Calculated properties

formula; space group; case; functional; remark; result; experiment
Rb2Zn3S4; Ibam; -; r2SCAN+rVV10; -; net magnetization 0.00 μ_B/atom; -
HfTi2P; P42/n, no. 86; -; DFT-r2SCAN; -; computed band gap 0.00 eV; -
Ba2Ca2Al15; R-3m; -; DFT-r2SCAN; -; specific surface energy of the easiest face in its most favourable termination 0.51 J m⁻²; -
Ti3TaN; Pm-3m, no. 221; -; r2SCAN+rVV10; -; net magnetization 0.00 μ_B/atom; -
MoP; P-6m2; (11-22) surface; r2SCAN+rVV10; -; surface energy γ 2.54 J m⁻²; -
Na6TlSr18Ru5O36; P-3, no. 147; -; DFT-r2SCAN; -; "density ρ 5.32 g/cc; decomposition energy ΔEd (compound minus competing phases) 20 meV atom⁻¹; crystal binding energy relative to isolated atoms 4.99 eV/atom"; -
thiospinel CuRh2S4; -; (100) surface plane; RPBE; -; "O adsorption energy (RPBE) 1.308 eV; adsorption energy of OOH calculated with the RPBE functional 4.11 eV; RPBE ΔΔE_ads (O − OOH) -2.80 eV"; -
Lu2MgS4; Fd-3m; -; PBEsol, at the ground state's structure; -; predicted Ce³⁺ 5d level position below the host CBM 0.05 eV; -
perovskite LaLuO3; -; -; DFT-HSE06; -; net magnetization 0.00 μ_B/atom; -
TiPt6Ga; P4/mmm, no. 123; interstitial S atom (S_i); DFT-r2SCAN; with the framework broken; binding energy Eb of one inserted S atom -2.74 eV; -
ScHf4TaGe4; P4/m, no. 83; (110) surface plane; DFT-PBEsol; -; surface energy γ 1.91 J m⁻²; -
ZnSc2Se4 spinel; -; (310) surface plane; DFT-r2SCAN; -; surface energy γ 0.64 J m⁻²; -
MgV2O6; Pnma, no. 62; -; DFT-r2SCAN; -; volume per atom 10.7 Å3/atom; MgV2O6 (C2/m): volume = 11.28 Å³/atom (diffraction)
ZrNiCd; Cmcm; -; DFT-r2SCAN; -; net magnetization 0.00 μ_B/atom; -
La6IrO12; R-3, no. 148; -; DFT-r2SCAN; -; "density ρ 6.64 g/cc; decomposition energy ΔEd (compound minus competing phases) -12 meV atom⁻¹; crystal binding energy relative to isolated atoms 6.54 eV/atom"; -
CuIn2Se3Br; P1, no. 1; -; DFT-r2SCAN; -; net magnetization 0.00 μ_B/atom; -
W3Si4; I4/mmm; -; DFT-r2SCAN; -; "shear modulus G 192 GPa; Young's modulus 458 GPa"; -
TeSO4; Cc, no. 9; -; G0W0 from r2SCAN, before the exciton; -; computed Eg (G0W0, no excitonic correction) 4.96 eV; -
AgHg2AlS4; I-42m, no. 121; interstitial H atom (H_i); the study of a defect (r2SCAN, against HSE06's band edges); -; defect formation energy (DFE) with EF at the center of the band gap, under defect-favoring growth conditions 0.67 eV; -
LaP3O9; C2221, no. 20; (010) surface plane; r2SCAN+rVV10; -; surface energy γ 0.78 J m⁻²; -
Ni2Pt3; P-1, no. 2; NSP calculation; DFT-r2SCAN; -; formation energy -0.02 eV/atom; -
CaZr2N3; Pnma, no. 62; -; DFT-r2SCAN; -; volume per atom 12.7 Å3/atom; -
ordered Mg0.2Zn0.8S; Cmc21, no. 36; -; DD-r2SCANH with spin-orbit coupling; -; computed band gap 4.33 eV; -
Ca2Pt3Si; R-3m, no. 166; -; DFT-HSE06; -; computed band gap 0.00 eV; -